Calculated properties

| formula | space group | case | expt. | method | remark | result |
|---|---|---|---|---|---|---|
| trigonal ordered CuGa0.5Al0.5O2 | P-3m1 | (0001) in-plane biaxial strain of +2.4%, no out-of-plane cell relaxation | unstrained CuGa0.5Al0.5O2 (alloy, R-3m): band gap = 2.84 eV (optical absorption) | PW91 | - | calculated electronic band gap 1.18 eV |
| hexagonal PdCo5 | P-6m2 | - | - | DFT (LDA) | - | net magnetization 1.36 μB per atom |
| SnPtS4 | - | sheet | - | DFT-PBE | - | ionization potential (IP) 6.06 eV |
| AgInSe2 | I4/mcm | - | AgInSe2 (I-42d): formation enthalpy = -241.8 kJ/mol | DFT (LDA) | - | formation energy -0.14 eV per atom |
| tetragonal ZrSi2N4 | I-42d | - | - | HSE06@PBE | - | calculated electronic band gap 4.20 eV |
| tetragonal ordered ZnSe0.8Te0.2 | I-4m2 | - | - | DFT-PBEsol | - | lattice constant a 4.057 angstrom; lattice constant c 28.52 angstrom; D_calc 5.451 g cm⁻³; average nearest-neighbor distance ⟨d_NN⟩ 2.467 angstrom |
| cubic GeCo | Pm-3m | (111)-layered antiferromagnetic order | - | DFT-r2SCAN | doubtful | density of states N(E) averaged over approximately E_F ± 0.4 eV 1.019 states/eV per atom |
| SnS2 | Pa-3 | - | - | DFT-PBE | - | average volume per atom 21.8 Å3/atom |
| NiPdRh4S8 | F-43m | - | - | revPBE | doubtful: it includes the strain energy of another functional's geometry | formation energy -0.37 eV per atom |
| hexagonal Cr4AlPbC2 | P-6m2 | lattice parameters set to Cr4AlGeC2 values | - | DFT-PBEsol | - | density of states N(E) averaged over approximately E_F ± 0.2 eV 0.854 states/eV per atom; spin polarization near the Fermi level 1.40 %; largest on-site spin moment 0.374 μB |
| rhombohedral lanthanum orthotellurate | R-3 | - | - | DFT-PBEsol | - | hole effective mass m_h* harmonically averaged over directions 1.843 m_e |
| VSn2PtS8 | - | atomically thin sheet, both in-plane lattice constants changed by -0.8% | - | DFT-PBEsol | - | net magnetization 0.08 μB per atom |
| InAlO3 | R32 | -3.6% biaxial strain in the (10-10) plane | - | DFT-PBE | - | m_e* 0.27 m_e |
| rutile titanium dioxide | - | biaxially strained by +1.5% in the (001) plane | unstrained TiO2 (rutile, P42/mnm): a = 4.58 Å, density = 4.25 g/cm³ | DFT-PBE | - | lattice constant a 4.716 angstrom; lattice constant c 2.940 angstrom; D_calc 4.058 g cm⁻³; average nearest-neighbor distance ⟨d_NN⟩ 1.957 angstrom; shortest O nearest-neighbour distance 1.957 angstrom; distance from O to its farthest first-shell neighbor 2.042 angstrom |
| NaHgBr2 | R-3m | - | - | PET-OMat-S (machine-learned potential) | - | lowest optical-branch frequency at the BZ center (negative for an imaginary mode) 32.18 1/cm |
| tetragonal LaYNi2O6 | P4/mmm | - | - | DFT-PBE | - | D_calc 6.740 g cm⁻³; average nearest-neighbor distance ⟨d_NN⟩ 2.041 angstrom; lattice constant a 3.788 angstrom; lattice constant c 7.573 angstrom; average nearest-neighbor distance at the 6-coordinate Ni site 1.895 angstrom |
| trigonal GaAl2B3N6 | P3m1 | shear strain of +3% between the [11-20] and [1-100] directions | - | SevenNet-l3i5 (machine-learned potential) | - | ΔE vs. the undeformed cell 0.574 meV atom⁻¹; τ_shear 0.483 GPa |
| monoclinic Rh2AgCu3 | Pm | - | - | DFT (LDA) | doubtful: it includes the strain energy of another functional's geometry | formation energy 0.11 eV per atom |
| cubic PbCNi3 | Pm-3m | - | - | DFT-r2SCAN | - | average volume per atom 12.0 Å3/atom |
| CdZnSeTe | R3m | - | - | DFT-r2SCAN | - | lowest optical-branch frequency at the BZ center (negative for an imaginary mode) 39.58 1/cm |
| tetragonal ordered Al0.5Ga0.5N | P4/mmm | - | - | PET-OMat-S (machine-learned potential) | - | Hill shear modulus 161.2 GPa; VRH Young's modulus 385.9 GPa; stiffness matrix element C11 480.1 GPa; stiffness matrix element C12 9.13 GPa; stiffness matrix element C13 149.3 GPa; stiffness matrix element C33 336.9 GPa |
| rhombohedral WMoCrN3 | R32 | - | - | BLYP | doubtful: it includes the strain energy of another functional's geometry | formation energy -0.42 eV per atom |
| cubic ordered In0.5Al0.5P | F-43m | - | - | DFT-PBEsol | - | total energy with respect to the R3m-ordered phase -0.057 meV atom⁻¹ |
| InGaNAs | Pmm2 | -1% biaxial strain in the (100) plane | - | DFT-PBEsol | doubtful | ΔE vs. the undeformed cell 1.343 meV atom⁻¹ |
| cubic silver oxide | - | - | band gap = 1.35 eV (approximate) | optB88-vdW | - | calculated electronic band gap 0.00 eV |
| trigonal ordered ZrS1.5Te0.5 | P3m1 | - | - | vdW-DF-C09 | - | calculated electronic band gap 0.00 eV |
| monoclinic InAlNSb | Pm | biaxially strained by +1.6% in the (001) plane | - | PBE+D3(BJ) | - | distance from N to its farthest first-shell neighbor 1.939 angstrom; strain along the (001) plane normal -1.573 % |
| NaAu3S2 | C2/m | - | - | DFT-PBE | - | D_calc 7.541 g cm⁻³; average nearest-neighbor distance ⟨d_NN⟩ 2.444 angstrom; lattice constant a 17.59 angstrom; b lattice parameter 4.464 angstrom; lattice constant c 8.426 angstrom; lattice parameter β (conventional cell) 115.5 ° |
| tetragonal Pb2ZrSnO6 | I4mm | - | - | PW91 | doubtful | hole effective mass m_h* harmonically averaged over directions 1.044 m_e |
| hexagonal ordered W0.5Mo0.5Se2 | P-6m2 | (0001) in-plane biaxial strain of +1.5%, no out-of-plane cell relaxation | - | DFT (LDA) | - | ΔE vs. the undeformed cell 6.032 meV atom⁻¹; average in-plane stress (tensile positive) 3.494 GPa |
| CeAsO4 | I41/a | - | CeAsO4 (P21/c): volume = 13.64 Å³/atom (293 K, diffraction) | DFT-PBEsol | - | average volume per atom 12.7 Å3/atom |
| cubic NiW2 | Fm-3m | - | - | EAM (force field) | - | average volume per atom 16.9 Å3/atom |